Computed values

r2SCAN run on low-temperature monoclinic BaBiO₃ (P2₁/c), +3% equibiaxial strain in (001), other strain components zero finished: computed band gap = 0.3 eV
HSE06 run on Co1 In5 Y1 (P4/mmm) finished: electronic DOS in a window of about ±0.2 eV centered on the Fermi energy = 0.270 states/eV per atom
vdW-DF3-opt1 run on La2Rh3Cd (R-3m), on the lattice of La2Rh3Zn finished: electronic DOS in a window of about ±0.2 eV centered on the Fermi energy = 0.529 states/eV per atom
G0W0+BSE run on B1 Br1 Cl1 I1 (P2₁/m), +1% equibiaxial strain in (010), other strain components zero finished: binding energy E_bind of the lowest momentum-direct exciton = 2.654 eV, E_X (lowest bright state) = 5.129 eV, refractive index n at 589 nm with electron-hole interaction = 1.692
MS2 run on ordered PbSe₀.₅S₀.₅ (P4/mmm), +1.5% equibiaxial strain in (001) finished: atomic volume = 28 Å3/atom
HSE06 run on SrPbCr2O8 (I-4m2), on the lattice of SrCaCr2O8 finished: mean NN distance = 1.768 Å, mean distance between the lead site and the 8 closest atoms = 2.530 Å
WC run on B2 AgCd finished: atomic volume = 18 Å3/atom; vs lab value: volume 18.46 Å³/atom (diffraction)
MGGAC run on Bi1 Br1 Cl1 O4 Sb1 Sr2 (Pm), at 4 gigapascals finished: m_h* (harmonic average over directions) = 1.359 mₑ
PBEsol run on Ca1 Ni5 (P6/mmm), lattice fixed to that of GdNi₅ finished: net spin moment = 0.3 μB per atom
revTPSS run on Co1 Ir1 Lu2 (P4/mmm) (remark: doubtful: the cell may not be fully relaxed) finished: ΔH_f = -0.7 eV atom⁻¹
r²SCAN+rVV10 run on altaite (PbTe) finished: G_H = 27.32 GPa, Hill-averaged Young's modulus = 68.06 GPa, C11 = 123.3 GPa, C12 = 5.21 GPa, C44 = 15.35 GPa; vs lab value: shear modulus 21.1 GPa (rock salt, ultrasonic sound velocity), Young's modulus 54.1 GPa (300 K, from measured sound speeds, ultrasonic pulse-echo), C11 105.3 GPa (single crystal, 300 K), C12 7.7 GPa (altaite, 298 K), C44 13.43 GPa (altaite, 298 K)
EV93 run on Br1 Cl3 Cs2 Ge1 (I4mm) finished: CBM effective mass = 0.30 mₑ
rVV10 run on 1T-NbS₂, at 1 gigapascals finished: electronic DOS in a window of about ±0.2 eV centered on the Fermi energy = 0.636 states/eV per atom, average v_F = 4.227 10⁵ m/s
mBEEF run on P1 W1 (P6₃/mmc) finished: atomic volume = 14 Å3/atom; vs lab value: P1 W1 (Pnma): volume 14.39 Å³/atom (diffraction)
PBEsol run on Ge2 Li4 Mn1 Ni1 S8 (Amm2) finished: density ρ = 2.921 g/cc, mean NN distance = 2.274 Å, cell parameter a = 7.478 Å, lattice parameter b = 7.450 Å, c-axis length = 11.08 Å, mean distance between the lithium site and the 4 closest atoms = 2.386 Å
SevenNet-0 (machine-learned potential) run on F2 O1 P2 Sr2 Ti2 (I4/mmm) finished: bulk elastic modulus = 85 GPa
WC run on P2 Zn1 (R3m) finished: electronic DOS in a window of about ±0.2 eV centered on the Fermi energy = 0.322 states/eV per atom, average v_F = 9.485 10⁵ m/s
LDA run on Ca2 Ga4 Sr1 (Immm) (remark: doubtful: it includes the strain energy of another functional's geometry) finished: ΔH_f = -0.5 eV atom⁻¹
PBEsol run on N5 V1 W3 (Cm) finished: atomic volume = 10 Å3/atom
RPA@PBEsol run on Co2 Ir1 Ni1 (P4/mmm) (remark: doubtful: it includes the strain energy of another functional's geometry) finished: ΔH_f = 0.0 eV atom⁻¹
LDA run on LuNiPb (P63mc) (remark: doubtful: it includes the strain energy of another functional's geometry) finished: ΔH_f = -0.4 eV atom⁻¹
PET-MAD-S 1.6 (machine-learned potential) run on CaAu4P2 (R-3m) finished: bulk elastic modulus = 83 GPa
MS1 run on Br6 Hf1 Hg3 Se2 (P2₁/c) (remark: doubtful: it includes the strain energy of another functional's geometry) finished: ΔH_f = -0.9 eV atom⁻¹
TPSS run on K1 Li1 O4 Zn3 (Cm), +1.5% equibiaxial strain in (001), other strain components zero finished: computed band gap = 1.7 eV
r2SCAN run on Al1 Ru1 Ta1 (Pmma) finished: Debye temperature derived from elastic moduli = 360.0 K
B3PW91 run on S5 V2 (Pmmn) finished: computed band gap = 1.7 eV
r2SCAN run on Se2 Sn1 Te2 Zr1 (P-3m1) (remark: doubtful: it includes the strain energy of another functional's geometry) finished: ΔH_f = -0.8 eV atom⁻¹
r2SCAN run on Au12 Bi3 Sb1 (Fmm2) finished: density ρ = 15.50 g/cc, mean NN distance = 2.865 Å, cell parameter a = 9.102 Å, lattice parameter b = 11.77 Å, c-axis length = 12.45 Å, mean distance between the bismuth site and the 12 closest atoms = 3.211 Å
r2SCAN run on Li4 Nb4 O7 S1 (Cm), +1.5% equibiaxial strain in (001) finished: longest Nb–X distance (X = first-shell neighbor) = 2.441 Å, strain component in the direction normal to (001) = -0.568 %
PET-MAD-S 1.6+D3(BJ) (machine-learned potential) run on C₁₄H₄I₆N₄ (P-1) finished: ΔH_f = 0.1 eV atom⁻¹
LDA run on C₂H₇N₃O₂ (P-1), at 3 gigapascals finished: CBM effective mass = 2.73 mₑ
r2SCAN run on Y4Ta3NbO16 (C2) finished: density ρ = 7.026 g/cc, mean NN distance = 1.976 Å, cell parameter a = 10.24 Å, lattice parameter b = 10.91 Å, c-axis length = 6.959 Å, β (conventional cell) = 130.7 degrees